Hf4CuSi4 (C2/m): calculated and measured properties

Volume. Calculations give 16.58 Å³/atom with PBE, 16.19 Å³/atom with r2SCAN+rVV10, 16.31 Å³/atom with r²SCAN and 16.29 Å³/atom with the RPA on the volume (on r2SCAN's orbitals). Experiment gives 16.43 Å³/atom (296 K, diffraction).